Calculated properties

hybrid DFT (HSE06) run on calcium sulfate (F-43m) finished: calculated smallest valence-to-conduction band gap at the same k-point = 6.636 eV
DFT (PBEsol) run on Mg3SeTe2 (P3m1) finished: calculated band gap = 1.8 eV
MACE-MPA-0 (machine-learned potential) run on m-hafnium oxide, -0.75% (001) biaxial strain finished: V/N = 12 Å3/atom; vs lab value: unstrained HfO2 (P21/c): volume = 11.53 Å³/atom (diffraction)
DFT (PBE) run on ScLuO3 (P3m1), +2.4% (0001) biaxial strain finished: V/N = 12 Å3/atom
r²SCAN+rVV10 run on InCrO3 (R3c), +2% (10-10) biaxial strain finished: net magnetization = 0.6 μ_B/atom
DFT (PBEsol) run on Ti2CoCu (P4/mmm), +4.5% [100]/[001] shear strain (remark: doubtful) finished: net magnetization = 0.1 μ_B/atom
PBE+D3(BJ) run on AlBN2 (P-6m2) finished: cell parameter a = 2.874 Å, D_calc = 2.460 g/cm³, mean NN distance = 1.659 Å
PBE+U run on MgNiZn8O10 (Cm) finished: V/N = 12 Å3/atom